First-principles data

InCsCl₃ in I4/m, No. 87; r2SCAN+rVV10; volume per atom: 31.2 A^3/atom
Mo₂FeRbO₈ in P3̄m1, No. 164; r2SCAN meta-GGA (remark: in its own antiferromagnetic order); net spin moment: 0.00 μB per atom
3C-SiC; r2SCAN+rVV10; volume per atom: 10.3 A^3/atom; vs measured: volume 10.35 Å³/atom (diffraction)
delafossite AlCuO₂ in R3̄m, No. 166; HSE06+D3; calculated bandgap energy: 3.59 eV
Ho₂Ba₃P₄S₁₆ in Pbcn, No. 60; vdW-DF3-opt2; volume per atom: 24.2 A^3/atom; vs measured: volume 24.58 Å³/atom (293 K, diffraction)
InNd₄SbS₉ in P4₃2₁2, No. 96; revPBE+D3 (remark: 4f levels left out); calculated lowest direct bandgap: 2.17 eV
AlCr₂C MAX phase in P6₃/mmc, No. 194; MS2; spin magnetic moment of Cr: 1.18 μ_B; spin magnetic moment of C: 0.09 μ_B
Cs₂TeI₆ in Fm3̄m, No. 225; B3LYP; volume per atom: 52.9 A^3/atom
Ga₃Fe in P4₂/mnm, No. 136; MS2; lattice constant a: 6.177 Å; unit-cell edge length c: 6.441 Å; vs measured: a = 6.263, c = 6.556 Å (tP16)
TmPt3 in Pm-3m; revPBE; formation energy per atom: -1.05 eV per atom; vs measured: formation enthalpy -364.4 kJ/mol (powder, direct synthesis calorimetry)
hcp CrH; DFT (PBEsol); volume per atom: 6.5 A^3/atom
LuLiF₄ in I4₁/a, No. 88; r2SCAN0; calculated bandgap energy: 11.39 eV; vs measured: band gap 10.4 eV (scheelite, single crystal)
NiYGe₃ in Cmmm, No. 65; r2SCAN+D3; formation energy per atom: -0.64 eV per atom
C54-TiSi₂; HSE06 hybrid DFT; formation energy per atom: -0.57 eV per atom; vs measured: formation enthalpy -170 kJ/mol (give or take 0.029, by high-temperature calorimetry)
ZnTmCsTe₃ in Cmcm, No. 63, using the r2SCAN-rVV10 relaxed structure; HISS (remark: 4f levels left out); calculated lowest direct bandgap: 2.38 eV
BiAgCs₂Cl₆ double perovskite in Fm3̄m, No. 225; RPBE; C33: 17.0 GPa; C44: 7.0 GPa; C66: 7.0 GPa; vs measured: C44 8.55 GPa (single crystal, 293 K, Brillouin light scattering)
CuLaOTe in P4/nmm, No. 129; r2SCAN+rVV10, corrected for spin-orbit coupling; calculated bandgap energy: 1.27 eV; vs measured: band gap 2.31 eV (298 K, bulk sample)
CaO₂H₂ in P3̄m1, No. 164; DFT (PBEsol); K_0: 39 GPa; vs measured: bulk modulus 32.4 GPa (trigonal portlandite (brucite group), single crystal, Brillouin spectroscopy)
YAG (Y3Al5O12) in Ia-3d; r2SCANh; isotropic shear modulus: 116 GPa; polycrystalline Young's modulus E: 290 GPa; isotropic Poisson's ratio: 0.248; C11: 344 GPa; C12: 115 GPa; C13: 115 GPa; vs measured: shear modulus 115.7 GPa (ceramic), Young's modulus 280 GPa (garnet, 300 K), Poisson's ratio 0.25 (single crystal, 295 K, from measured single-crystal elastic constants), C11 334 GPa (295 K), C12 112 GPa (single crystal, 298 K)
VYbO₄ in I4₁/amd, No. 141; revPBE; formation energy per atom: -2.58 eV per atom
alpha-Fe₂O₃ in R3̄c, No. 167; r2SCAN meta-GGA; volume per atom: 9.9 A^3/atom; vs measured: volume 10.06 Å³/atom (diffraction)
magnetite (Fe3O4) in Fd-3m; BEEF-vdW; speed of sound for longitudinal waves: 6.74 km s⁻¹; shear-wave speed: 3.20 km s⁻¹; Θ_D: 485 K; vs measured: longitudinal speed of sound 7157 m/s (magnetite, inverse spinel, single crystal, isotropic average from single-crystal constants, GHz ultrasonic interferometry), transverse speed of sound 3407 m/s (magnetite, inverse spinel, single crystal, isotropic aggregate average from single-crystal constants, GHz ultrasonic interferometry), Debye temperature 334 K (300 to 800 K, effective value for Fe on tetrahedral A site only, from recoil-free fraction, Mössbauer line areas)
orthorhombic Ca₂Ge; DFT (PBE); volume per atom: 28.1 A^3/atom; vs measured: Ca2Ge (P63mc): volume 31.39 Å³/atom (diffraction)
Ga₄BaSe₇ in Pc, No. 7; optB86b-vdW; volume per atom: 26.5 A^3/atom; vs measured: volume 26.01 Å³/atom (93 K, diffraction)
β-Ge₃N₄; PBE+D3; formation energy per atom: -0.10 eV per atom; vs measured: Ge3N4 (phase not stated): formation enthalpy -15.7 kcal/mol, or -0.0973 eV/atom (298 K)
orthorhombic OsB₂ in Pmmn, No. 59; optB88-vdW; K_0: 303 GPa; vs measured: bulk modulus 365 GPa (X-ray diffraction under pressure)
NbI₅ in P1̄, No. 2; HSEsol; volume per atom: 38.6 A^3/atom; vs measured: volume 37.95 Å³/atom (diffraction)
V₂NaO₄ in C2/c, No. 15; r2SCAN+rVV10; lattice constant a: 11.631 Å; cell parameter along the b axis: 5.746 Å; unit-cell edge length c: 5.048 Å; β: 107.43 °
K₂MgC₂O₆ in R3̄m, No. 166; r2SCAN+rVV10; calculated lowest direct bandgap: 4.87 eV
cubic Sc₂O₃; HSEsol (remark: of the electrons alone, at long wavelengths); refraction index: 1.99; birefringence: 0.000; vs measured: refractive index 1.994 (at 589 nm)
CsErZnTe3 in Cmcm; HSE06 hybrid DFT; volume per atom: 36.7 A^3/atom; vs measured: volume 35.01 Å³/atom (153 K, diffraction)
VCsO₃ in Pbcm, No. 57; r2SCAN meta-GGA; lattice constant a: 5.462 Å; cell parameter along the b axis: 12.293 Å; unit-cell edge length c: 5.782 Å; vs measured: a = 5.393, b = 12.249, c = 5.786 Å (diffraction, on the paper's own axes)